We ran optB88-vdW on Ti2As [P31m, #157] and found that its mean density of states in a window of roughly ±0.4 eV centred on E_F is 0.990 states/eV per atom.
When a neutral Au monovacancy (V_Au) in InAuAs2 [C2/m, #12] (36-atom cell) is calculated with DFT-PBEsol, the mean density of states in a window of roughly ±0.4 eV centred on E_F is 0.281 states/eV per atom.
We ran DFT-r2SCAN on CaFeCoC2 (100) [I-4m2, #119] (8.5 Å film) and found that its surface energy σ is 2.2 J/m2.
When Cs3TcO4 [I-42m, #121] is calculated with DFT-r2SCAN, the E_f is -1.7 eV/atom.
We ran AM05 on a neutral interstitial H atom (H_i) in ZrSi2C3 [Pmm2, #25] (24-atom cell, from the pure elements) (remark: doubtful: it includes the strain energy of another functional's geometry) and found that its ΔE_f is 0.4 eV.
When La2Y3 [R-3m, #166] is calculated with vdW-DF2, the mean density of states in a window of roughly ±0.2 eV centred on E_F is 1.439 states/eV per atom.
We ran HSE12 on TiPd4Al3 (11-20) [R-3m, #166] (10.9 Å film) (remark: doubtful: it includes the strain energy of another functional's geometry) and found that its surface energy σ is 1.5 J/m2.
We ran DFT-r2SCAN on BeAg2SnS4 (100) [I-4, #82] (11.3 Å film) and found that its surface energy σ is 0.8 J/m2.
We ran DFT-HSE06 on a (10-10)-cut slab of Mg2Eu (about 11 Å thick) and found that its net spin moment is 2.5 μB/atom.
When C14 Laves phase UNi2 is calculated with DFT-PBEsol, the spin polarization P close to the Fermi level is 24.47 % and the largest on-site spin moment is 1.055 μB.
When a Co substitutional on Li (Co_Li) in ilmenite LiNbO3 (25% Co) is calculated with DFT-PBEsol, the theoretical widest band gap in the vicinity of the Fermi level is 1.856 eV and the theoretical E_gap (HOMO-LUMO) is 0.525 eV. Experiment gives undoped LiNbO3 (R3c) an optical gap of 3.91 eV (UV absorption edge at an absorption coefficient of 20 cm-1).
When Ta2IrGa3 [P63/mmc, #194] is calculated with HISS (remark: doubtful: the average over energy may be far from the value at the Fermi level itself, and can even change the other way), the mean density of states in a window of roughly ±0.4 eV centred on E_F is 0.394 states/eV per atom.
When Pd4PtAg3 [Pm, #6] is calculated with EAM (force field), the transverse wave speed c_T in a polycrystalline solid is 1.864 km/s and the θ_D^el is 251.6 K.
When the (110) surface of MgHfZn2 [Fm-3m] (6.9 Å film) is calculated with DFT-PBEsol, the mean density of states in a window of roughly ±0.2 eV centred on E_F is 0.547 states/eV per atom.
We ran DFT-r2SCAN on HfZr2AlC [Cmc21, #36] and found that its theoretical bandgap is 0.0 eV.
When a C substitutional on N (C_N) (site 1 of 6) in Sn2GeSi3N8 [Cm, #8] (1 in 16) is calculated with DFT-r2SCAN, the total magnetization of the cell is 0.998 μB and the largest on-site spin moment is 0.295 μB.
When Ba4SiGeO8 [Pm, #6] is calculated with DFT-HSE06, the theoretical bandgap is 5.8 eV.
When a Ge substitutional on Ti (Ge_Ti) (site 2 of 2) in D024 TiPt3 (1 in 12) is calculated with MS2, the mean density of states in a window of roughly ±0.4 eV centred on E_F is 0.510 states/eV per atom.
We ran DFT-HSE06 on NiAuIn4 (101) [P4/mmm, #123] (3.7 Å film) (remark: doubtful: it includes the strain energy of another functional's geometry) and found that its surface energy σ is 0.7 J/m2.
We ran DFT-r2SCAN on Zn substituting for Ge in Ni2ZrGe2 [I4/mmm] (1 in 10) and found that its substitution energy E_sub is 0.9 eV.
We ran DFT-HSE06 on the (110) surface of La2AgCu [P4/mmm] (10.5 Å film) (remark: doubtful: it includes the strain energy of another functional's geometry) and found that its surface energy σ is 0.8 J/m2.
When K2LiBO3 [C2] is calculated with TASK, the theoretical widest band gap in the vicinity of the Fermi level is 7.011 eV and the theoretical E_gap (HOMO-LUMO) is 7.011 eV.
We ran r²SCAN+SOC on RhZn2Ga (11-20) [P63/mmc, #194] (10.4 Å film) and found that its theoretical bandgap is 0.0 eV.
We ran DFT (LDA) on a Bi substitutional on Ti (Bi_Ti) in Ag4TiTe4 [I-42m, #121] (1 in 4) (remark: doubtful: it includes the strain energy of another functional's geometry) and found that its substitution energy E_sub is 3.0 eV.
We ran vdW-DF-cx on an O substitutional on F (O_F) (next to 1 Al) in Na2MgAlF7 [Imma, #74] (1 in 28) (remark: doubtful: it includes the strain energy of another functional's geometry) and found that its substitution energy E_sub is 4.1 eV.
When a B substitutional on C (B_C) in Hf2ZrC2 [R-3m, #166] (1 in 14) is calculated with DFT-r2SCAN, the lattice constant a is 3.316 Å, the unit cell dimension c is 24.11 Å, the mean dopant-site bond length (CN = 6) is 2.358 Å and the change in average atomic volume is 0.743 %.
We ran DFT-HSE06 on GaPO2S2 [P1] and found that its lattice constant a is 5.152 Å, its b lattice parameter is 5.395 Å and its unit cell dimension c is 5.457 Å.
When a neutral H interstitial in In3Te [R-3m] (28-atom cell, from the pure elements) is calculated with DFT-HSE06 (remark: doubtful: it includes the strain energy of another functional's geometry), the ΔE_f is 1.0 eV.
We ran DFT-HSE06 on TaV2W3 (110) [P4/mmm, #123] (8.8 Å film) (remark: doubtful: it includes the strain energy of another functional's geometry) and found that its surface energy σ is 3.2 J/m2.
We ran WC on Ba2PtPd (100) [P21/m, #11] (17.1 Å film) and found that its vacuum work function is 1.7 eV.
When Sc5Bi3S [P63/mcm, #193] is calculated with r²SCAN+D3(BJ)-ATM, the mean density of states in a window of roughly ±0.4 eV centred on E_F is 0.731 states/eV per atom.
We ran DFT-PBEsol on Ba2MgB2S6 [C2/m, #12] and found that its theoretical bandgap is 1.6 eV.